Calculated properties

rhombohedral InGaO₃ in R3̄, No. 148, -1.6% uniaxial strain along [1-100]; PBEsol; mean atomic volume: 11.3 Å³/atom; vs observed: unstrained InGaO3 (P63/mmc): volume = 11.42 Å³/atom (diffraction)